Calculated properties

## ordered PdSi0.25Ge0.75 (Pm, monoclinic)
PBEsol results
density of states within about 0.2 eV of the Fermi level: 0.289 states/eV per atom

## Pb2ZrTiO6 (P4mm), -3.6% biaxial strain in the (110) plane
PET-MAD-S 1.6+D3(BJ) (machine-learned potential) results
energy relative to the unstrained cell: 26.60 meV/atom
mean in-plane stress, positive in tension: -9.824 GPa

## Sn-In compound SnIn (C2/m, monoclinic), on the lattice of AgIn
PBEsol results
density of states within about 0.2 eV of the Fermi level: 0.450 states/eV per atom

## ordered Sn0.375Si0.625 (R3m, rhombohedral), +0.8% biaxial strain in the (0001) plane
LDA results
density of states within about 0.2 eV of the Fermi level: 0.039 states/eV per atom
energy relative to the unstrained cell: 1.479 meV/atom
mean in-plane stress, positive in tension: 1.215 GPa

## In2AlGaMg2O8 (Pm, monoclinic), +1% uniaxial strain along [001]
PBE results
volume: 11.8 Å³ per atom

## SrPbHf2O6 (P4/mmm)
HSE06@PBE results
computed smallest direct gap: 4.563 eV

## gallium aluminum selenide (GaAlSe3) (R3c, rhombohedral)
MACE-MPA-0 (machine-learned potential) results
lowest optical phonon at the zone centre (negative if imaginary): 58.75 cm⁻¹

## lead aluminum sulfide (PbAl2S4) (Cccm, orthorhombic), -1% biaxial strain in the (001) plane
LDA results
mean electron mass: 0.48 electron masses

## rutile tin(IV) oxide (P42/mnm, tetragonal), -1.5% uniaxial strain along [001]
SevenNet-0 (machine-learned potential) results
volume: 12.6 Å³ per atom
experiment: unstrained SnO2 (P42/mnm): volume 11.97 Å³/atom (diffraction)

## Ga3PAs2 (P63mc), -0.8% biaxial strain in the (10-10) plane
GFN1-xTB (tight binding) results
energy relative to the unstrained cell: 1.148 meV/atom
mean in-plane stress, positive in tension: -1.002 GPa

## Cd3Mg4S4Se3 (R3m), +2.4% biaxial strain in the (11-20) plane
LDA results
hole mass (harmonic mean over directions): 0.421 m_e

## Ti2TaCo6Pt3 (Pmm2)
AM05 results
remark: doubtful: it includes the strain energy of another functional's geometry
energy of formation: -0.48 eV per atom

## Al2PBi (P3m1, trigonal), +0.8% biaxial strain in the (11-20) plane
PBEsol results
lattice constant a: 4.180 Å
lattice constant c: 20.74 Å
density: 4.699 g/cm³
mean distance to the nearest neighbour: 2.491 Å
shortest distance from P to its first shell of neighbours: 2.377 Å
longest distance from P to its first shell of neighbours: 2.505 Å

## rocksalt silver monochloride (Fm-3m, cubic)
PBEsol results
computed smallest direct gap: 3.068 eV
experiment: smallest direct gap 5.15 eV (single crystal, direct transition at zone centre)

## cesium manganese fluoride (Cs3Mn2F9) (P63/mmc, hexagonal)
PBE+U results
lattice constant a: 6.421 Å
lattice constant c: 15.56 Å

## SnZnSe2 (P3m1)
PBE results
hole mass (harmonic mean over directions): 0.358 m_e